tetragonal In5MnYb (P4/mmm)
functional: r2SCAN meta-GGA
average volume per atom: 24 Å³/atom

triclinic C12H12N2Te2 (P-1)
functional: DFT-LDA
average volume per atom: 11 Å³/atom
experiment: volume 11.63 Å³/atom (93 K, diffraction)

rhombohedral phosphorus (R-3m), at a pressure of 6 GPa
functional: rVV10
average volume per atom: 20 Å³/atom
experiment: P (Cmce) at ambient pressure: volume 19.03 Å³/atom (293 K, diffraction)

tetragonal AuPd2Pt (P4/mmm), +3% equibiaxial strain in (001)
functional: rMS-RPBEl
average volume per atom: 16 Å³/atom